DFT results

wolframite-type magnesium molybdate; r2SCAN0; calculated band gap Eg: 4.94 eV [measured: MgMoO4 (C2/m): band gap 4.97 eV (single crystal, optical absorption edge)]
yttrium diselenide (YSe2) (#71); HSEsol (remark: doubtful: the cell's symmetry or starting geometry may have kept it from a lower structure); calculated band gap Eg: 0.00 eV
Fe3AlGe2 (#123); TASK; calculated band gap Eg: 0.00 eV
Hf2Ir3 (#139); rSCAN; calculated band gap Eg: 0.00 eV
Sn2ZnCdTe4 (#156), 1 + 1 superlattice; HSE06; calculated band gap Eg: 0.48 eV
Mg2Ag2AsP (#99), 3 + 3 superlattice; PBEsol; calculated band gap Eg: 0.00 eV
Cs3Cu2I (P4/mmm); HSE06; calculated band gap Eg: 0.00 eV
CaCdO2 (#129), 4 + 4 superlattice; GW (G0W0 from r2SCAN); calculated band gap Eg: 1.82 eV [measured: Cd0.5Ca0.5O (alloy, Fm-3m): optical gap 2.83 eV]
FeCoPt2Ni2 (#187), 2 + 2 superlattice; PBEsol+DMFT; calculated band gap Eg: 0.00 eV
CoNiAlSi2 (#13), 2 + 2 superlattice; HSEsol; calculated band gap Eg: 0.00 eV
Co6NiPt (#123), 2 + 2 superlattice; PBEsol; calculated band gap Eg: 0.00 eV
Ta2Zn3Pt3 (Pmm2), 1 + 1 superlattice; HISS; calculated band gap Eg: 0.00 eV
RuCoCuAl (#99); HSE06; calculated band gap Eg: 0.00 eV
CaScCuSe3 (#11); r2SCANh; calculated band gap Eg: 1.27 eV
LuScNAs (#10), 1 + 1 superlattice; HSE06; calculated band gap Eg: 0.00 eV
NbCoSi (#216); evGW@r2SCAN; calculated band gap Eg: 0.77 eV